Calculated properties

At the DFT (r2SCAN) level, Ba3SrSb2O9 [P-1] shows an electronic contribution to the dielectric constant from r2SCAN of 3.55. In the lab, TaSi2 (P6422) shows a shear modulus of 151 GPa (295 K, resonant ultrasound spectroscopy) and a Young's modulus of 359 GPa (295 K, resonant ultrasound spectroscopy). At the DFT (r2SCAN) level, C40 TaSi2 [P6_422] shows an elastic shear modulus of 157 GPa and a Young's modulus of elasticity of 371 GPa.